With DFT-PBEsol, we obtain for Ge6SSe2Te3 (C2/m) (at 0.5 GPa) a volume of 22.9 Å³ per atom. With DFT-HSE06, we obtain for TiNiAl6 (C2) a volume of 14.9 Å³ per atom. With HSE06+D3, we obtain for C14H14Br2N2OZn (P-1) a volume of 11.5 Å³ per atom. Calculations on Ca4Sb2S (I-42d) (biaxially strained by +1% in the (001) plane) with DFT-HSE06 yield a volume of 28.9 Å³ per atom. Calculations on intermetallic SrAgGa3 (I4mm) with DFT-r2SCAN yield a volume of 21.3 Å³ per atom. With DFT-PBEsol, we obtain for Cs2GeCl5Br (I4mm) (-1.5% [001] uniaxial strain) a volume of 29.8 Å³ per atom. Calculations on intermetallic Fe3Ni (P2/m) (-1% [100] uniaxial strain) with SevenNet-l3i5 (machine-learned potential) yield a volume of 11.5 Å³ per atom. In the lab, PdSn (Pnma) shows a volume of 18.74 Å³/atom (diffraction). With PET-OMat-S (machine-learned potential), we obtain for PdSn (P21/m) a volume of 19.5 Å³ per atom. With DFT-r2SCAN, we obtain for ordered CdS0.6Te0.4 (Imm2) (biaxially strained by -0.75% in the (010) plane) a volume of 28.7 Å³ per atom. With PET-MAD-S 1.6 (machine-learned potential), we obtain for gold silver telluride (AuAg2Te2) (C2/m) a volume of 24.8 Å³ per atom. With DFT-PBEsol, we obtain for LaFeC2 (Cc) a volume of 13.3 Å³ per atom. When C2H10N2O5 (P21212) at ambient pressure is measured, the volume is 8.30 Å³/atom (diffraction). With r2SCAN+D3(BJ), we obtain for oxammite (C2H10N2O5) (at 8 GPa) a volume of 6.5 Å³ per atom. With DFT-HSE06, we obtain for Pt3Cu2Al (Cmmm) a volume of 13.7 Å³ per atom. With DFT-PBEsol, we obtain for Rb2PdF3Cl (Amm2) a volume of 22.2 Å³ per atom. Calculations on intermetallic Ni2AgAl4 (R-3m) with r2SCAN+rVV10 yield a volume of 15.8 Å³ per atom. Calculations on WMn2Ni (P4/mmm) with DFT-PBEsol yield a volume of 11.7 Å³ per atom. Calculations on Hg2SiTe4 (I-42m) with vdW-DF2 yield a volume of 36.9 Å³ per atom. With DFT-r2SCAN, we obtain for In8N2AsP3Sb2 (C2) a volume of 24.9 Å³ per atom. Calculations on strontium nickel ruthenium germanide (SrNiRuGe2) (I-4m2) (biaxially strained by -0.8% in the (100) plane) with PET-OMat-S (machine-learned potential) yield a volume of 18.7 Å³ per atom. With DFT-r2SCAN, we obtain for GeSiC (Ima2) (at 6 GPa) a volume of 13.0 Å³ per atom. With MACE-MPA-0+D3(BJ) (machine-learned potential), we obtain for ordered CsRbTe0.5Se0.5 (C2/c) (Imm2 ordering) a volume of 49.1 Å³ per atom. With DFT-PBEsol, we obtain for A15 Nb3Al (Pm-3n) (-1% uniaxial strain along [001]) a volume of 16.9 Å³ per atom. With DFT-r2SCAN, we obtain for intermetallic Ru3NiAl4 (Cmmm) (-0.8% [001] uniaxial strain) a volume of 12.9 Å³ per atom. With DFT-PBEsol, we obtain for Sr4CuAg3Zn2 (Cm) (-1% biaxial strain in the (001) plane) a volume of 25.1 Å³ per atom. Calculations on cesium indium chloride (Cs2InCl5) (P4/mmm) with r2SCAN+SOC yield a volume of 36.1 Å³ per atom. With PBEsol+D3(BJ), we obtain for HgGaSbTe (R3m) a volume of 30.1 Å³ per atom. Calculations on indium gallium sulfide (InGaS3) (Cmc2_1) (biaxially strained by -1.2% in the (010) plane) with rev-vdW-DF2 yield a volume of 22.2 Å³ per atom. With PET-OMAD-S (machine-learned potential), we obtain for intermetallic Rh4AuMg3 (I4_1/amd) a volume of 14.7 Å³ per atom. With DFT-HSE06, we obtain for TaWIrPt5 (Amm2) a volume of 15.2 Å³ per atom. As measured, unstrained Mg2Si (Fm-3m) has a volume of 21.22 Å³/atom (diffraction). Calculations on Mg2Si (Pnma) (+0.8% uniaxial strain along [001]) with DFT-PBEsol yield a volume of 19.5 Å³ per atom. With DFT-HSE06, we obtain for intermetallic AgIn6Sn (P4/mmm) a volume of 25.3 Å³ per atom. Measurements on unstrained Zr3O (R-3c) find a volume of 17.83 Å³/atom (diffraction). With DFT-HSE06, we obtain for zirconium oxide (Zr3O) (R-3c) (+0.75% [11-20] uniaxial strain) a volume of 17.9 Å³ per atom.